Computed values

According to GGA-PBEsol, AlB$_4$Mn$_3$ (Pmmm) has a lattice parameter a of 2.796 Å, a unit-cell parameter b of 2.915 Å and a cell length c of 8.102 Å.
At the HSE06 hybrid DFT level, an As-for-N substitution in Cl$_{11}$N$_3$P$_4$ (R3) (1-in-6 replacement) shows a lattice parameter a of 10.89 Å, a ⟨d⟩ from the doped site to its 2 NNs of 2.228 Å and a volumetric strain based on volume per atom of 9.190 %.
According to r2SCAN meta-GGA, AlHfPt (P31m) has a lattice parameter a of 7.028 Å and a cell length c of 3.666 Å.
According to r2SCAN meta-GGA, an In-for-Cd substitution (site 2 of 2) in AsCd$_2$HgI$_3$ (Pm) (1-in-8 replacement) has a lattice parameter a of 7.575 Å, a unit-cell parameter b of 4.674 Å, a cell length c of 7.839 Å, a ⟨d⟩ from the doped site to its 4 NNs of 2.879 Å and a volumetric strain based on volume per atom of 1.728 %.
At the r2SCAN meta-GGA level, wurtzite-stannite Cu$_2$GeHgS$_4$ shows a lattice parameter a of 7.710 Å, a unit-cell parameter b of 6.542 Å, a cell length c of 6.316 Å, a density of 5.510 g/cm3, an average nearest-neighbor distance ⟨d$_{NN}$⟩ of 2.297 Å and a mean interatomic distance between sulfur and its 4 nearest neighbouring atoms of 2.356 Å. When it is measured, a = 7.688, b = 6.556, c = 6.314 Å (X-ray powder diffraction, on the paper's own axes) and the density is 5.5185 g/cm³ (high-temperature orthorhombic, calculated from X-ray cell).
According to r2SCAN meta-GGA, CN$_4$NbW$_4$ (P3m1) has a lattice parameter a of 2.893 Å and a cell length c of 14.33 Å.
At the r2SCAN meta-GGA level, AgRuScZr (P4mm) shows a lattice parameter a of 3.211 Å and a cell length c of 7.203 Å.
According to r2SCAN meta-GGA, Ge$_4$PdRh$_3$Sr$_2$ (P-4m2) has a lattice parameter a of 4.332 Å and a cell length c of 10.12 Å.
At the r2SCAN meta-GGA level, a Mo-for-W substitution (15-fold site) in B$_3$FeW$_3$ (Cmcm) (1-in-18 replacement) shows a lattice parameter a of 3.158 Å, a unit-cell parameter b of 8.450 Å, a cell length c of 10.74 Å, a ⟨d⟩ from the doped site to its 15 NNs of 2.607 Å and a volumetric strain based on volume per atom of -0.019 %.
At the r2SCAN+D3(BJ) level, Bi5SbS4Te5 (Cm) shows a lattice parameter a of 20.40 Å, a unit-cell parameter b of 4.209 Å, a cell length c of 13.78 Å and a conventional unit-cell parameter β of 128.5 °.
At the HSE06 hybrid DFT level, GeSr$_2$Te$_4$ (Ama2) shows a lattice parameter a of 11.21 Å, a unit-cell parameter b of 11.40 Å and a cell length c of 7.959 Å.
According to r2SCAN meta-GGA, TiNbRu3Al (Amm2) has a lattice parameter a of 3.101 Å, a unit-cell parameter b of 4.329 Å, a cell length c of 13.01 Å, a density of 8.958 g/cm3, an average nearest-neighbor distance ⟨d$_{NN}$⟩ of 2.633 Å and a shortest interatomic distance of 2.595 Å.
At the r2SCAN meta-GGA level, Al$_3$CuNi$_2$ (P4/mmm) shows a lattice parameter a of 2.892 Å and a cell length c of 8.679 Å.
According to r2SCAN meta-GGA, an Ag-for-Ta substitution in Ba$_2$LaO$_6$Ta (C2/m) (1-in-4 replacement) has a lattice parameter a of 10.51 Å, a unit-cell parameter b of 6.080 Å, a cell length c of 6.152 Å, a ⟨d⟩ from the doped site to its 6 NNs of 2.017 Å and a volumetric strain based on volume per atom of -0.690 %.
According to r2SCAN meta-GGA, GaHf$_4$N$_2$Sn (P-6m2) has a lattice parameter a of 3.225 Å, a cell length c of 14.20 Å, a density of 12.09 g/cm3, an average nearest-neighbor distance ⟨d$_{NN}$⟩ of 2.421 Å and a shortest interatomic distance of 2.235 Å.
At the r2SCAN meta-GGA level, a Sc-for-Y substitution (16-fold site) in Ga$_8$Ru$_3$Y$_3$ (C2/m) (1-in-6 replacement) shows a lattice parameter a of 13.15 Å, a unit-cell parameter b of 9.605 Å, a cell length c of 4.163 Å, a ⟨d⟩ from the doped site to its 16 NNs of 3.212 Å and a volumetric strain based on volume per atom of -0.950 %.
At the r2SCAN meta-GGA level, a Co-for-Si substitution (site 3 of 3) in GeSi$_4$Sn$_3$ (Pmm2) (1-in-16 replacement) shows a lattice parameter a of 4.129 Å, a unit-cell parameter b of 8.220 Å, a cell length c of 5.907 Å, a ⟨d⟩ from the doped site to its 4 NNs of 2.335 Å and a volumetric strain based on volume per atom of -1.701 %.
At the r2SCAN meta-GGA level, a Zr-for-Y substitution (6-fold site) in I$_{12}$RuY$_7$ (R-3) (1-in-14 replacement) shows a lattice parameter a of 15.64 Å, a cell length c of 10.57 Å, a ⟨d⟩ from the doped site to its 6 NNs of 3.038 Å and a volumetric strain based on volume per atom of -2.542 %.
At the HSE06 hybrid DFT level, Ga$_2$MgN$_4$Sn (Pm) shows a lattice parameter a of 5.333 Å, a unit-cell parameter b of 3.292 Å and a cell length c of 5.729 Å.
At the GGA-PBEsol level, CCoFe$_2$Y (P4/mmm) shows a lattice parameter a of 3.868 Å, a cell length c of 3.880 Å, a density of 7.768 g/cm3, an average nearest-neighbor distance ⟨d$_{NN}$⟩ of 2.095 Å and a mean interatomic distance between iron and its 2 nearest neighbouring atoms of 1.934 Å.
At the r2SCAN meta-GGA level, Ga substituting for B in Cr2B (I4/mcm) (1 in 8) shows a lattice parameter a of 5.194 Å, a cell length c of 4.291 Å, a ⟨d⟩ from the doped site to its 10 NNs of 2.308 Å and a volumetric strain based on volume per atom of 4.500 %.
According to HSE06 hybrid DFT, Cd$_4$Hg$_2$S$_3$Te$_3$ (Cm) has a lattice parameter a of 22.88 Å, a unit-cell parameter b of 4.408 Å, a cell length c of 7.205 Å, a density of 6.079 g/cm3, an average nearest-neighbor distance ⟨d$_{NN}$⟩ of 2.619 Å and a conventional unit-cell parameter β of 90.03 °.
According to r2SCAN meta-GGA, zirconium titanate (P2/c) has a lattice parameter a of 4.908 Å, a unit-cell parameter b of 5.186 Å and a cell length c of 5.054 Å.
At the r2SCAN meta-GGA level, Ga$_3$Y$_5$ (C2/m) shows a lattice parameter a of 8.614 Å, a unit-cell parameter b of 14.76 Å and a cell length c of 6.599 Å.